First-principles data

We ran r2SCAN on the Zr-Fe-In compound Zr2FeIn in #123 (remark: doubtful: it relaxed to a cell whose proportions differ from the given one's by over 8%) and found that its V/N is 19.5 Å³/atom.
We ran PET-OMat-S (machine-learned potential) on the gold gallium sulfide AuGaS2 in #84 and found that its V/N is 32.3 Å³/atom.
We ran PBEsol on the Pd-Ga compound Pd5Ga in #59 and found that its V/N is 14.4 Å³/atom.
We ran r2SCAN on Li5PO5 in #12 and found that its V/N is 7.9 Å³/atom.
When LiSmS2 in P4/mmm is calculated with MACE-MPA-0 (machine-learned potential), the V/N is 21.7 Å³/atom.
We ran AM05 on Na2SeO4 in Cmcm and found that its V/N is 14.6 Å³/atom. Measurements on Na2SeO4 (Fddd) find a volume of 13.94 Å³/atom (diffraction).
When the Ba-Hg-In compound BaHgIn in #194 is calculated with SG4, the V/N is 30.8 Å³/atom.
When C14H8S6 in #14 (at 1 GPa) is calculated with r2SCAN+D3(BJ), the V/N is 12.0 Å³/atom. Experiment gives C14H8S6 (P21/c) at ambient pressure a volume of 13.42 Å³/atom (298 K, diffraction).
We ran rev-vdW-DF2 on HfMo3Se2Te6 in #156 and found that its V/N is 25.3 Å³/atom.
We ran r2SCAN on Rb2ScAlF4Cl4 in #139 and found that its V/N is 21.1 Å³/atom.
We ran GFN1-xTB (tight binding) on Ti3NbC2N2 in #160 (-1.5% uniaxial strain along [11-20]) and found that its V/N is 8.9 Å³/atom.
We ran HSE06+D3 on S in #14 (-2.4% uniaxial strain along [001]) and found that its V/N is 27.6 Å³/atom. In the lab, unstrained S (Fddd) shows a volume of 25.78 Å³/atom (diffraction).
We ran PBEsol on Eu in #194 and found that its V/N is 38.1 Å³/atom. Experiment gives Eu (Im-3m) a volume of 47.13 Å³/atom (5 K, diffraction).
When Hf3CdHg2Ga6 in C2/m is calculated with PET-MAD-S 1.6 (machine-learned potential), the V/N is 18.0 Å³/atom.
We ran r2SCAN+D3(BJ) on C16H14IN3Se2 in #1 and found that its V/N is 11.7 Å³/atom.
We ran HSE06+D3 on C16H12N8S2 in #2 and found that its V/N is 10.5 Å³/atom. Experiment gives it a volume of 10.72 Å³/atom (153 K, diffraction).